Computed values

| crystal | space group | method | remark | average volume per atom [Å³ per atom] | experiment |
|---|---|---|---|---|---|
| NiLaGe<sub>2</sub> | Cmcm, no. 63 | PET-OMat-S (machine-learned potential) | - | 19.5 | - |
| IrLa<sub>2</sub> | P-3m1, no. 164 | r2SCAN+SOC | - | 35.7 | - |
| SnAu<sub>4</sub>SiSb<sub>2</sub> | Imma, no. 74 | r²SCAN | - | 21.7 | - |
| Cd<sub>5</sub>ZnS<sub>5</sub>Se | P2, no. 3 | PBEsol | - | 24.2 | - |
| Ga<sub>2</sub>SiS | I-42d, no. 122 | PBEsol | doubtful: two programs disagree under PBEsol | 21.7 | - |
| Bi<sub>2</sub>Te<sub>3</sub> | Pnma, no. 62 | HSE06+D3 | - | 34.8 | Bi2Te3 (R-3m): volume 33.95 Å³/atom (diffraction) |
| Ni<sub>2</sub>CoV<sub>3</sub>Si<sub>3</sub> | P3m1, no. 156 | PBEsol | - | 13.3 | - |
| Zr<sub>6</sub>N<sub>6</sub>TeS<sub>2</sub> | P-31m, no. 162 | r²SCAN | - | 15.4 | - |
| In<sub>6</sub>PAs<sub>5</sub> | Cm, no. 8 | r²SCAN | - | 28.0 | - |
| orthorhombic ordered TiI2.5Br0.5 | Amm2, No. 38 | r2SCAN+D3(BJ) | - | 34.6 | - |
| Hf4Sb2AsP | P-3m1 | r²SCAN | - | 21.1 | - |
| AuRhP<sub>2</sub>O<sub>8</sub> | C2/m, no. 12 | MACE-MPA-0 (machine-learned potential) | - | 13.4 | - |